Simulation summary

1. InGaSe2, 2D form: PBE0@PBE calculated smallest valence-to-conduction band gap at the same k-point 3.012 eV
2. Li2TaNbO6 (space group R-3, No. 148): HSE calculated smallest valence-to-conduction band gap at the same k-point 4.218 eV
3. Ga4Se3S (space group P3m1): r2SCAN+D3(BJ) calculated smallest valence-to-conduction band gap at the same k-point 1.378 eV
4. orthorhombic CsSnBr3 (space group Pnma): HSE06@PBE calculated smallest valence-to-conduction band gap at the same k-point 3.398 eV
5. MgZn2O3 (space group I-4m2, No. 119), +2.4% biaxial strain in the (001) plane: HSE calculated smallest valence-to-conduction band gap at the same k-point 3.098 eV [lab value: MgZn2O3 (alloy, P63mc): band gap 3.99 eV (film, optical transmission)]
6. CsCdI2Br (space group Pmmm, No. 47), +1.2% uniaxial strain along [010]: HSE06@PBE calculated smallest valence-to-conduction band gap at the same k-point 2.228 eV
7. Mg2Zn2Si4P3N5 (space group P1, No. 1), -2% uniaxial strain along [100]: GGA-PBE calculated smallest valence-to-conduction band gap at the same k-point 1.847 eV
8. Ba5Cl2Br8 (space group P4/n, No. 85): HSE06@PBE calculated smallest valence-to-conduction band gap at the same k-point 5.619 eV